[PBE+U] Mn1 Na6 O5 in I4mm: length of lattice vector a = 7.509 angstrom, unit-cell edge length c = 5.417 angstrom
[PBEsol] ordered Sn0.5Si0.125Ge0.375 in P3m1: length of lattice vector a = 4.286 angstrom, unit-cell edge length c = 14.15 angstrom, density ρ = 5.317 g/cc, mean nearest-neighbour (NN) spacing = 2.568 angstrom, d_min(Ge–first shell) = 2.462 angstrom, distance from Ge to its farthest first-shell neighbor = 2.654 angstrom
[PBEsol] ordered Cd0.25Zn0.75S in P3m1, (0001) in-plane biaxial strain of +1.5%: length of lattice vector a = 3.916 angstrom, unit-cell edge length c = 25.23 angstrom, density ρ = 4.330 g/cc, mean nearest-neighbour (NN) spacing = 2.346 angstrom, d_min(S–first shell) = 2.313 angstrom, distance from S to its farthest first-shell neighbor = 2.515 angstrom
[PBEsol] La2 Mn1 Ni1 S6 in Fm-3m, at 5 gigapascals: length of lattice vector a = 8.896 angstrom, density ρ = 5.507 g/cc, mean nearest-neighbour (NN) spacing = 2.398 angstrom, d_min(Ni–first shell) = 2.206 angstrom, distance from Ni to its farthest first-shell neighbor = 2.206 angstrom, volume change = -4.411 %
[r2SCAN] Bi1 Li2 Nb1 O6 in P4/m, at 8 gigapascals: length of lattice vector a = 5.377 angstrom, unit-cell edge length c = 3.955 angstrom, density ρ = 5.981 g/cc, mean nearest-neighbour (NN) spacing = 2.041 angstrom, d_min(Li–first shell) = 2.352 angstrom, distance from Li to its farthest first-shell neighbor = 2.352 angstrom
[PBEsol] Ge1 Ni1 Pt3 Si3 in Pm, at 5 gigapascals: length of lattice vector a = 5.444 angstrom, b-axis length = 3.538 angstrom, unit-cell edge length c = 5.853 angstrom, density ρ = 11.80 g/cc, mean nearest-neighbour (NN) spacing = 2.366 angstrom
[PBE] Cr1 Mo7 N8 in Cm, (001) in-plane biaxial strain of -1.5%: length of lattice vector a = 9.768 angstrom, b-axis length = 5.630 angstrom, unit-cell edge length c = 5.651 angstrom, density ρ = 8.930 g/cc, mean nearest-neighbour (NN) spacing = 2.112 angstrom, d_min(Cr–first shell) = 2.054 angstrom
[PBEsol] Na6 Sn2 Zn1 in C2/m, (010) in-plane biaxial strain of +2.4%: length of lattice vector a = 10.23 angstrom, b-axis length = 5.386 angstrom, unit-cell edge length c = 9.460 angstrom, density ρ = 2.838 g/cc, mean nearest-neighbour (NN) spacing = 3.001 angstrom, d_min(Zn–first shell) = 2.582 angstrom [lab value: Na6 Sn2 Zn1 (C2/m): a = 10.077, b = 5.473, c = 9.316 Å (single crystal, 293 K, single-crystal X-ray diffraction, on the paper's own axes)]
[PBE] cubic PbZrO3 in Pm-3m: length of lattice vector a = 4.177 angstrom, density ρ = 7.892 g/cc, mean nearest-neighbour (NN) spacing = 2.262 angstrom, min. NN distance for Pb = 2.954 angstrom [lab value: a = 4.15 Å (cubic, 573 K), density = 7.9826 g/cm³ (cubic perovskite, 520 K, X-ray density from lattice constant)]
[r2SCAN] O6 Sc1 Sn2 Ta1 in Fm-3m, at 20 gigapascals: length of lattice vector a = 7.865 angstrom, density ρ = 7.635 g/cc, mean nearest-neighbour (NN) spacing = 2.110 angstrom, d_min(O–first shell) = 1.935 angstrom, distance from O to its farthest first-shell neighbor = 1.998 angstrom, volume change = -8.979 %
[PBEsol] C1 N2 Nb2 Ta1 in Immm, (001) in-plane biaxial strain of +1.5%: length of lattice vector a = 3.165 angstrom, b-axis length = 4.464 angstrom, unit-cell edge length c = 9.245 angstrom, density ρ = 10.34 g/cc, mean nearest-neighbour (NN) spacing = 2.183 angstrom, d_min(Ta–first shell) = 2.191 angstrom
[rev-vdW-DF2] Cd1 Pb1 Sn1 Te4 in R3m, [0001] axis strained uniaxially by -4.5%: length of lattice vector a = 4.504 angstrom, unit-cell edge length c = 37.25 angstrom, density ρ = 7.223 g/cc, mean nearest-neighbour (NN) spacing = 3.062 angstrom, d_min(Pb–first shell) = 3.195 angstrom, distance from Pb to its farthest first-shell neighbor = 3.213 angstrom
[PBEsol] Mg4 O6 Sn1 Zn1 in P2/m: length of lattice vector a = 5.349 angstrom, b-axis length = 3.057 angstrom, unit-cell edge length c = 7.766 angstrom, density ρ = 4.935 g/cc, mean nearest-neighbour (NN) spacing = 2.124 angstrom, interaxial angle β in the conventional cell = 90.87 degrees
[PBEsol] GeSi2 in Cm, +2% uniaxial strain along [010]: length of lattice vector a = 20.12 angstrom, b-axis length = 3.973 angstrom, unit-cell edge length c = 6.703 angstrom, density ρ = 3.380 g/cc, mean nearest-neighbour (NN) spacing = 2.375 angstrom, d_min(Ge–first shell) = 2.375 angstrom
[rev-vdW-DF2] Mo1 Re1 Se4 in Cm, [100] axis strained uniaxially by -1.2%: length of lattice vector a = 13.07 angstrom, b-axis length = 3.261 angstrom, unit-cell edge length c = 5.735 angstrom, density ρ = 8.213 g/cc, mean nearest-neighbour (NN) spacing = 2.522 angstrom, d_min(Re–first shell) = 2.500 angstrom
[PBEsol] tetragonal silver(II) oxide: length of lattice vector a = 6.754 angstrom, unit-cell edge length c = 9.233 angstrom, density ρ = 7.814 g/cc, mean nearest-neighbour (NN) spacing = 2.044 angstrom, d_min(O–first shell) = 2.027 angstrom, distance from O to its farthest first-shell neighbor = 2.096 angstrom [lab value: a = 6.833, c = 9.122 Å (tetragonal, neutron powder diffraction); AgO (P21/c): density = 7.4 g/cm³ (pycnometer)]
[PBE] Al3InAs4 in P-43m: length of lattice vector a = 5.840 angstrom, density ρ = 4.131 g/cc, mean nearest-neighbour (NN) spacing = 2.512 angstrom
[r2SCAN] O12 Sr4 Ti3 Zr1 in Pmmm, (010) in-plane biaxial strain of +0.5%: length of lattice vector a = 4.013 angstrom, b-axis length = 5.591 angstrom, unit-cell edge length c = 11.28 angstrom, density ρ = 5.100 g/cc, mean nearest-neighbour (NN) spacing = 2.117 angstrom, d_min(Zr–first shell) = 2.007 angstrom
[PBE] C1 In2 Te1 in R3m: length of lattice vector a = 4.000 angstrom, unit-cell edge length c = 22.04 angstrom, density ρ = 6.023 g/cc, mean nearest-neighbour (NN) spacing = 2.388 angstrom, d_min(Te–first shell) = 2.825 angstrom, distance from Te to its farthest first-shell neighbor = 3.177 angstrom
[PBE] As1 Bi1 O6 Sr2 in I4/m, (001) in-plane biaxial strain of -4.5%: length of lattice vector a = 5.532 angstrom, unit-cell edge length c = 8.700 angstrom, density ρ = 6.924 g/cc, mean nearest-neighbour (NN) spacing = 2.048 angstrom, d_min(O–first shell) = 1.824 angstrom, distance from O to its farthest first-shell neighbor = 1.968 angstrom
[PBEsol] C1 Ge2 Si2 Sn1 in Imm2: length of lattice vector a = 3.616 angstrom, b-axis length = 3.837 angstrom, unit-cell edge length c = 16.45 angstrom, density ρ = 4.835 g/cc, mean nearest-neighbour (NN) spacing = 2.226 angstrom, d_min(Si–first shell) = 2.030 angstrom
[PBE] Nb4 Ni3 Zn5 in P6_3/mmc: length of lattice vector a = 4.960 angstrom, unit-cell edge length c = 16.16 angstrom
[PBEsol] Al1 Cu1 Pt1 in I4mm, at 9 gigapascals: length of lattice vector a = 3.031 angstrom, unit-cell edge length c = 8.367 angstrom, density ρ = 12.34 g/cc, mean nearest-neighbour (NN) spacing = 2.516 angstrom, d_min(Pt–first shell) = 2.549 angstrom, distance from Pt to its farthest first-shell neighbor = 3.031 angstrom
[PBE] Bi2 Br2 Hf1 Zr1, two-dimensional crystal: length of lattice vector a = 3.389 angstrom, b-axis length = 6.960 angstrom, mean nearest-neighbour (NN) spacing = 2.847 angstrom, distance between the outermost atomic planes = 4.292 angstrom, d_min(Br–first shell) = 2.756 angstrom, distance from Br to its farthest first-shell neighbor = 2.756 angstrom